Computed values

We ran PBE on HfWSe8 (P422) (remark: without LO-TO splitting) and found that its highest Γ-point phonon frequency is 213 1/cm.

When GeSi5 (No. 119) (pressurized to 1 GPa) is calculated with PET-OMAD-S (machine-learned potential), the min. optical phonon freq. at Γ (imag. as negative) is 103.8 1/cm.

We ran PET-MAD-S 1.6 (machine-learned potential) on In2CuAgSe2S2 (No. 81) ((100)-plane biaxial strain: +1.6%) and found that its elastic strain energy is 1.940 meV atom⁻¹ and its mean in-plane normal stress in the tension-positive convention is 0.753 GPa.

When SiO2 (silicon dioxide) (No. 5) ((001)-plane biaxial strain: +1%) is calculated with non-SCC DFTB (tight binding), the volume is 16.4 Å3/atom. Measurements on unstrained SiO2 (P3121) find a volume of 12.58 Å³/atom (diffraction).

We ran PBE on BiSe2 (bismuth diselenide) (No. 205) (remark: doubtful) and found that its near-Fermi-level density of states (DOS, window half-width ≈ 0.4 eV) is 0.805 states/eV per atom.

We ran PBE on ordered Ga0.75Al0.25 (No. 139) (remark: without LO-TO splitting) and found that its highest Γ-point phonon frequency is 193 1/cm.

We ran SevenNet-l3i5 (machine-learned potential) on PbRu6Ge (No. 187) (remark: without LO-TO splitting) and found that its highest Γ-point phonon frequency is 200 1/cm.

We ran rSCAN on Pb2HfTiO6 (R3m) and found that its reciprocal of the direction-averaged inverse hole effective mass is 0.644 mₑ and its relative energy vs. the Pmm2 polymorph is 2.19 meV atom⁻¹.

We ran PBE on Mo7Ta (No. 12) and found that its volume is 16.1 Å3/atom.

We ran PBE on ordered WS0.75Se1.25 (No. 8) (Cm ordering, 45% unlike pairs) (remark: doubtful: it includes the strain energy of another functional's geometry) and found that its energy relative to the Cm ordering with 50% unlike pairs is 0.348 meV atom⁻¹.

We ran r2SCAN on ordered WGe0.5Si1.5 (No. 6) (under uniaxial strain of +3% in the [001] direction) and found that its near-Fermi-level density of states (DOS, window half-width ≈ 0.4 eV) is 0.129 states/eV per atom, its elastic strain energy is 16.28 meV atom⁻¹ and its uniaxial tensile stress (negative in compression) is 12.15 GPa.

We ran PET-OMat-S (machine-learned potential) on TaTiO4 (No. 31) and found that its bulk modulus is 183 GPa.

We ran AM05 on In2GaAlN4 (Cm) (+1.5% uniaxial strain along [100]) and found that its electron effective mass m* is 0.09 mₑ.

We ran GLLB-SC on SnHfS2Se2 (No. 156) (under biaxial strain of -4.5% in the (0001) plane, other dimensions fixed) and found that its reciprocal of the direction-averaged inverse hole effective mass is 0.394 mₑ.

We ran PET-MAD-S 1.6 (machine-learned potential) on ordered PtSSe0.5Te0.5 (No. 156) (remark: doubtful: it includes the strain energy of another functional's geometry) and found that its E_form is 0.09 eV per atom.

When cubic barium chloride (No. 225) (under uniaxial strain of +1% in the [001] direction) is calculated with LDA, the min. optical phonon freq. at Γ (imag. as negative) is 142.7 1/cm and the orientationally averaged electronic relative permittivity εr,∞ is 3.125.

We ran PET-MAD-S 1.6 (machine-learned potential) on HfSiO4 (F-43m) and found that its volume is 22.9 Å3/atom. Experiment gives HfSiO4 (I41/amd) a volume of 10.73 Å³/atom (diffraction).

We ran PBE on AlFeDy (No. 38) and found that its E_form is -0.30 eV per atom.

When CaCd2As2 (P-3m1) is calculated with WC (remark: without LO-TO splitting), the highest Γ-point phonon frequency is 193 1/cm.

When ordered Hf0.5Zr0.25Ti0.25Se2 (No. 121) is calculated with TASK, the reciprocal of the direction-averaged inverse hole effective mass is 0.469 mₑ.

When ordered Ge0.125Si0.875C (No. 156) (under uniaxial strain of +0.75% in the [0001] direction) is calculated with PET-OMAD-S (machine-learned potential), the elastic strain energy is 0.922 meV atom⁻¹ and the uniaxial tensile stress (negative in compression) is 3.715 GPa.

When HfSnO4 (I41/a) is calculated with PBE (remark: doubtful: it includes the strain energy of another functional's geometry), the E_form is -2.43 eV per atom.

We ran PBE on PdCoSi2 (No. 11) and found that its average Co-site bond length (10 nearest neighbors) is 2.533 Å.

When an ultrathin sheet of CdSnS2 is calculated with PBEsol (remark: doubtful), the E_vac − E_CBM is 4.03 eV.